1. Sn₄Pd₂CdCaO₁₂ [Pmmm, No. 47]: HSE06 calculated band gap 1.63 eV
2. ZnMg₂Te₃ [Cc, No. 9]: DD-r2SCANH with spin-orbit coupling calculated band gap 3.26 eV
3. Al₈Si₃C₉ [R-3, No. 148]: HSE06 calculated band gap 1.83 eV
4. gallium sesquisulfide (Ga₂S₃) [Iba2, No. 45]: DD-r2SCANH with spin-orbit coupling calculated band gap 3.85 eV; vs measured: Ga2S3 (α, monoclinic, Cc): optical gap 3.44 eV
5. indium metal (In) [P4/mmm, No. 123]: r2SCAN+rVV10 calculated band gap 0.00 eV; vs measured: In (phase not stated): band gap 0 eV (a metal, no gap)
6. GeSi₃₈BC₃₉As [P1, No. 1]: DD-r2SCANH with spin-orbit coupling calculated band gap 3.23 eV
7. Be₂₄Sc₂C₉N₆ [P-31m, No. 162]: GW (G0W0 from r2SCAN) calculated band gap 2.23 eV
8. KBa5BiZn3Ge5O21 [P21]: r²SCAN calculated band gap 1.61 eV
9. barium dioxide (BaO₂) [Pnma, No. 62]: r2SCAN+rVV10 calculated band gap 4.02 eV
10. Sn₂ThS₄ [P2/c, No. 13]: HSE06+D3 calculated band gap 1.43 eV
11. carborundum (SiC) [I4cm, No. 108]: HSE06 calculated band gap 3.34 eV; vs measured: SiC (phase not stated): band gap 3.0 eV (298 K)
12. GaTi₂O [P6₃/mmc, No. 194]: r²SCAN calculated band gap 0.00 eV
13. Hf2Zr5B4N4 [P3m1]: r²SCAN calculated band gap 0.00 eV
14. PaCsP₂ [R-3m, No. 166]: HSE06 with spin-orbit coupling calculated band gap 1.96 eV
15. Zr₂Sm₂O₅S₂ [I4/mmm, No. 139]: HSE06 (remark: 4f levels left out) calculated band gap 3.37 eV
16. CoNi₇NSe₁₅ [Cm, No. 8]: r²SCAN calculated band gap 0.00 eV
17. KTaTeO6 [Imma]: HSE06 calculated band gap 4.25 eV
18. Ta₂BeBi₂O₉ [Cc, No. 9]: HSE06 calculated band gap 4.18 eV
19. lanthanum orthoarsenate (LaAsO₄) [I4₁/amd, No. 141]: HSE06 calculated band gap 6.16 eV
20. Mg₄TeSe₃ [R-3m, No. 166]: HSE06 calculated band gap 1.15 eV
21. Ge₄Se₃S [P-1, No. 2]: r2SCAN+rVV10 calculated band gap 1.11 eV; vs measured: GeS0.25Se0.75 (alloy, Pnma): band gap 1.27 eV (nanostructure, diffuse reflectance)
22. Ti₂YO₄ [Cmcm, No. 63]: r²SCAN calculated band gap 0.24 eV
23. BaLi₂GeS₄ [I-42m, No. 121]: HSE06 calculated band gap 3.25 eV; vs measured: band gap 3.66 eV (tetragonal)
24. YCu2ScS4 [P2/m]: DD-r2SCANH with spin-orbit coupling calculated band gap 2.14 eV